* orthorhombic GeSe, nanosheet, 3 layers: rev-vdW-DF2 ionization potential 4.7 eV [expt.: GeSe (orthorhombic (GeS-type, Pnma)): ionisation energy = 5.47 eV (photoemission)]
* NiPtGe [Pmmn], (100)-oriented surface, 5.6 Å film: GGA-PBEsol mean distance to the nearest neighbour 2.346 Å, distance between the film's outermost nuclei 4.382 Å, shortest distance between two atoms 2.267 Å
* BC8 Ge, (110)-oriented surface, 9.7 Å film, hydrogen-capped: GGA-PBE (remark: doubtful: it includes the strain energy of another functional's geometry) surface energy relative to the bulk and H2 molecules 0.446 J/m²
* VWC2 [Pmm2], B replacing C (B_C) (next to 4 V and 2 W), 25% B: AM05 density of states within about 0.4 eV of the Fermi level 0.784 states/eV per atom, net spin moment of the cell 0.000 μB, largest spin moment on one atom 0.000 μB
* tetragonal SiS2, (110)-oriented surface, 9.5 Å film: GGA-PBEsol ionization potential 6.7 eV
* rhombohedral Al4C3, (11-20)-oriented surface, 8.3 Å film: LDA mean distance to the nearest neighbour 1.943 Å, distance between the film's outermost nuclei 6.809 Å, shortest distance between two atoms 1.905 Å
* AlGaS3 [Cc]: PW91 hole mass (harmonic mean over directions) 1.433 m_e
* ZrHfS4 [C2/m]: PBE0@PBE computed smallest direct gap 2.327 eV
* alumotantite (TaAlO4), W replacing Ta (WTa), 1 in 8: LDA net spin moment of the cell 1 μB, largest spin moment on one atom 0.648 μB
* vacancy-ordered double perovskite TiRb2Cl6 [Fm-3m], (111)-oriented surface, 11.4 Å film: GGA-PBEsol electron affinity 4.5 eV
* gamma-CuCl, Br replacing Cl (BrCl), 1 in 16: PET-MAD-S 1.6 (machine-learned potential) substitution energy 0.3 eV
* SnSiGeC3 [Cm]: LDA (remark: doubtful) electron effective mass 0.29 m_e
* Pd3PAs [Pmm2]: GGA-PBEsol lattice constant a 3.850 Å, lattice constant b 4.126 Å, lattice constant c 5.564 Å, density 7.988 g/cm³, mean distance to the nearest neighbour 2.387 Å, mean distance from Pd to its 6 nearest neighbours 2.562 Å
* MoTaCN [P-6m2], (11-20)-oriented surface, 7.3 Å film: r²SCAN surface energy 2.7 J/m2
* SnPb2I6 [P-3m1], neutral interstitial Cu atom (Cu_i), 36-atom cell: LDA computed widest gap near the Fermi level 1.587 eV, computed gap between filled and empty levels 0.000 eV
* SnS2 [I-42d], (110)-oriented surface, 7.8 Å film: r²SCAN surface energy 0.6 J/m2
* Re2Mo2WS10 [Cm], nanosheet, 1 layer: GGA-PBE (remark: doubtful: it includes the strain energy of another functional's geometry) formation energy -0.7 eV/atom
* AgAuNa6O4 [Cmmm]: WC (remark: doubtful: it includes the strain energy of another functional's geometry) formation energy -1.1 eV/atom
* NiSi, (001) film, about 11 Å thick, with Pd for the outermost Ni: GGA-PBEsol density of states within about 0.2 eV of the Fermi level 0.319 states/eV per atom
* BeCl2 [P-3m1], nanosheet, 4 layers: PBEsol+D3(BJ) ionization potential 7.5 eV
* CuNiCo [I4mm], (110)-oriented surface, 7.0 Å film: GGA-PBE magnetic moment 0.8 μB/atom
* VWN2 [Imm2], (100) surface, 5.7 Å film: GGA-PBE density of states within about 0.2 eV of the Fermi level 0.701 states/eV per atom
* Sb2O2BrI [P4mm], sheet, 2 layers: PBE+D3(BJ) hole mass (harmonic mean over directions) 0.470 m_e
* In5PAs4 [Cm], neutral H interstitial, 30-atom cell: LDA computed gap between filled and empty levels 0.000 eV
* AgIn, (100) film, about 7 Å thick (on the ordered crystal's own axes): r2SCAN+rVV10 work function 4.3 eV
* IrO2 [P42/mnm], (001)-oriented surface, 7.9 Å film: GGA-PBE density of states within about 0.2 eV of the Fermi level 0.852 states/eV per atom
* alpha-PbO [P4/nmm], sheet, 1 layer: LDA computed smallest direct gap 2.570 eV [expt.: bulk PbO (P4/nmm): smallest direct gap = 2.84 eV (300 K, optical absorption)]
* Pt3Si2 [Cmcm]: PET-OMat-S (machine-learned potential) bulk modulus 203 GPa
* AlSb, (110) film, about 13 Å thick, with P for the outermost Sb: GGA-PBEsol electron affinity 4.4 eV
* Pd4Se [P-421c], (001)-oriented surface, 5.6 Å film: GGA-PBE work function 4.9 eV
* BaHfO2 [R3m]: GGA-PBEsol (remark: doubtful: it includes the strain energy of another functional's geometry) formation energy -2.3 eV/atom
* SrCu2Sb2 [Cmme], Pb substituting for Sb (5-fold site), 1 in 12: SevenNet-l3i5 (machine-learned potential) substitution energy 0.6 eV